Simulation summary

| Crystal | Space group | System | Functional | Remark | Result | measured |
|---|---|---|---|---|---|---|
| La$_3$CeO$_4$ | No. 38 | at 15 GPa | r2SCAN meta-GGA | - | net moment 0.4 μB per atom | - |
| HfZr2VO8 | I-42m | - | PET-OMat-S (machine-learned potential) | - | volume 11 Å³ per atom | - |
| 15R-SiC | - | - | SevenNet-0 (machine-learned potential) | - | volume 10 Å³ per atom | SiC (P3m1): volume 10.35 Å³/atom (diffraction) |
| KHg$_3$NiF$_9$ | No. 188 | - | PBE+U | - | net moment 0.1 μB per atom | - |
| GaY$_5$N$_6$ | No. 38 | - | LAK | - | hole mass (harmonic mean over directions) 0.428 m_e | - |
| Ti$_3$V$_2$N$_5$ | No. 166 | at 15 GPa | MACE-MPA-0 (machine-learned potential) | - | volume 9 Å³ per atom | - |
| ZrSnSe$_4$ | - | atomically thin sheet, +1.2% uniaxial strain in its plane, at right angles to a shortest lattice vector | DFT (PBEsol) | - | work function 5.8 eV | - |
| IrCoAl2 | Fm-3m | - | DFT (PBE) | - | volume 13 Å³ per atom | - |
| NiZn | No. 123 | on the lattice of PdZn | DFT (PBE) | - | net moment 0.0 μB per atom | - |
| Li$_2$FeCl$_4$ | No. 65 | - | PET-OMat-S (machine-learned potential) | - | lowest optical phonon at the zone centre (negative if imaginary) 95.73 cm⁻¹ | - |
| ordered CoW$_{0.5}$Mo$_{0.5}$O$_4$ | No. 3 | - | PBEsol+U | - | net moment 0.5 μB per atom | - |
| ordered Zr$_{0.5}$Ti$_{0.5}$SnS$_4$ | - | atomically thin sheet | HSEsol | - | electron affinity 5.6 eV | - |
| BaSr$_2$Ru$_3$O$_9$ | No. 123 | -3% uniaxial strain along [100], other dimensions held | DFT (PBE) | - | mean distance to the nearest neighbour 2.122 Å; shortest distance from Ba to its first shell of neighbours 2.787 Å; longest distance from Ba to its first shell of neighbours 2.886 Å | - |
| Mg$_4$As$_2$Se | No. 123 | - | DFT-LDA | without LO-TO splitting | top optical phonon 278 cm⁻¹ | - |
| Ca2Pd2Ge | Fdd2 | - | DFT (PBE) | - | density of states within about 0.2 eV of the Fermi level 0.318 states/eV per atom | - |
| RuCoAl$_2$ | No. 123 | - | DFT (PBEsol) | - | energy of formation -0.6 eV per atom | - |
| pyrargyrite Ag$_3$SbS$_3$ | No. 161 | - | PET-OMAD-S (machine-learned potential) | - | volume 21 Å³ per atom | volume 21.91 Å³/atom (diffraction) |
| Cu$_2$ZnO$_4$ | No. 141 | - | r2SCAN meta-GGA | - | calculated smallest direct gap 0.830 eV | - |
| Ag$_3$Cu$_3$Sn$_2$ | No. 25 | - | DFT-LDA | without LO-TO splitting | top optical phonon 196 cm⁻¹ | - |
| Ta2MoN3 | P-6 | - | PET-OMat-S (machine-learned potential) | - | lowest optical phonon at the zone centre (negative if imaginary) 145.2 cm⁻¹ | - |
| MgAg$_2$SiSe$_4$ | No. 82 | on the lattice of MgAg2SiS4 | DFT-LDA | - | hole mass (harmonic mean over directions) 0.459 m_e | - |
| YAl$_2$ | No. 227 | - | PET-OMAD-S (machine-learned potential) | - | volume 20 Å³ per atom | - |
| PtAs$_2$ | No. 205 | - | SevenNet-0 (machine-learned potential) | - | longitudinal speed of sound in a polycrystal 4.046 km/s; transverse speed of sound in a polycrystal 1.603 km/s; elastic Debye temperature 204.3 K | Debye temperature 325 K (approximate) |
| Mg2LaTaO6 | C2/m | - | DFT (PBEsol) | - | mean distance from the Mg site to its 4 nearest neighbours 2.016 Å | - |